Compound	Space group	Case	Method	Computed direct band gap [eV]	experiment
PbSrHf2O6	P4mm	-	HSE06	4.787	-
MoW$_{3}$S$_{8}$	P-6m2	strained +1.5% in shear between [1-100] and [0001]	GFN1-xTB (tight binding)	1.078	Mo0.25W0.75S2 (alloy, P63/mmc): band gap 2.27 eV (1 layer, 300 K, scanning tunnelling spectroscopy)